Formula; Space group; System; Functional; Remark; Result; measured
HfSnO2S2; Cmmm, #65; pressurized to 16 GPa; PBE; -; density of states within about 0.2 eV of the Fermi energy 0.127 states/eV per atom; -
Y2HgZrO6; P21/c, #14; -; PBE; -; calculated minimum vertical band gap 2.489 eV; -
Ru2IrNiSi8; P2/m, #10; +1% equibiaxial strain in (001), other strain components zero; r²SCAN; -; "average nearest-neighbor distance 2.391 Å; shortest Si nearest-neighbour distance 2.345 Å; d_max from Si to its first coordination shell 2.974 Å"; -
PbSnSe2; R-3m, #166; -; PBE; -; "unit-cell parameter a 4.342 Å; c-axis lattice parameter 21.29 Å; mass density 6.936 g/cm^3; average nearest-neighbor distance 3.055 Å"; -
La2NiSnO6; P4/mmm, #123; -; LDA; -; "density of states within about 0.2 eV of the Fermi energy 0.150 states/eV per atom; electron spin polarization in an energy window around E_F 3.06 %"; -
In3GaSe4; P3m1; +2% uniaxial strain along [11-20], other dimensions held; PBE+D3(BJ); doubtful: the gap is so narrow that the bands may be inverted; electron band mass 0.06 mₑ; -
Ag2CoAl; Fm-3m, #225; -; MACE-MPA-0 (machine-learned potential); without LO-TO splitting; maximum zone-center phonon frequency (no LO-TO splitting) 238 cm⁻¹; -
BiSbAs2O8; Pm; +3% uniaxial strain along [001]; rVV10; -; "unit-cell parameter a 4.773 Å; lattice parameter b 7.233 Å; c-axis lattice parameter 5.366 Å; mass density 5.492 g/cm^3; average nearest-neighbor distance 1.793 Å; shortest O nearest-neighbour distance 1.701 Å"; -
tin disulfide; -; 2D form; r²SCAN; without LO-TO splitting; maximum zone-center phonon frequency (no LO-TO splitting) 368 cm⁻¹; -
B4SbAs3; P-43m, #215; -; PBE+D3; -; "Voigt-Reuss-Hill Poisson ratio ν_VRH 0.141; hardness (Vickers, empirical estimate) 16.98 GPa; longitudinal sound speed in the polycrystalline material 7.030 km s⁻¹; polycrystalline shear wave velocity 4.546 km s⁻¹; elastic Debye temperature θ_D 603.9 K"; -
CdPbTe2; P3m1, #156; -; PBEsol; -; ΔH_f -0.22 eV atom⁻¹; -
ordered Cd0.5Zn0.5S; P3m1, #156; biaxial ε_∥ = +1.2%, (10-10) plane; revPBE; -; electron band mass 0.15 mₑ; -
yttrium bromide; Pm-3m, #221; -; PBE; -; calculated band gap 3.08 eV; -
CsCl-type ruthenium monosilicide; -; -; PBE; without LO-TO splitting; maximum zone-center phonon frequency (no LO-TO splitting) 224 cm⁻¹; -
MgInGaO4; Imma, #74; -; LDA; -; hole eff. mass (directional harmonic avg.) 1.306 mₑ; -
LuMnFe11; Imm2, #44; -; PBE; -; ΔH_f -0.02 eV atom⁻¹; -
Al5GaN6; P4/mmm, #123; lattice parameters set to Al5InN6 values; LDA; doubtful; hole eff. mass (directional harmonic avg.) 0.572 mₑ; -
magnesium telluride; P63/mmc, #194; pressurized to 2 GPa; r²SCAN; -; calculated minimum vertical band gap 1.226 eV; MgTe (F-43m) at ambient pressure: band gap 3.67 eV (2 K)
ordered Ge0.5Si2.5N4; I-4, #82; pressurized to 12 GPa; PBEsol; -; ε(0) 9.9; -
CdZnSe2; R3m; -; LDA; -; calculated band gap 0.59 eV; CdZnSe2 (alloy, F-43m): band gap 2.1 eV (experimental value quoted from Adachi's 2009 compilation)
CSi11; R3, #146; -; GFN1-xTB (tight binding); -; bulk modulus B_0 95 GPa; -
Cu2OSe; P-4m2, #115; -; MACE-MPA-0 (machine-learned potential); -; ΔH_f -0.34 eV atom⁻¹; -
NbZrTiO6; P3m1, #156; -; PBE; -; "density of states within about 0.2 eV of the Fermi energy 0.464 states/eV per atom; electron spin polarization in an energy window around E_F 99.17 %; maximum atom-resolved spin moment 0.478 μB"; -
Ta3SbO10; Pm, #6; under uniaxial strain of +1.5% in the [010] direction; PBE; -; electron band mass 0.64 mₑ; -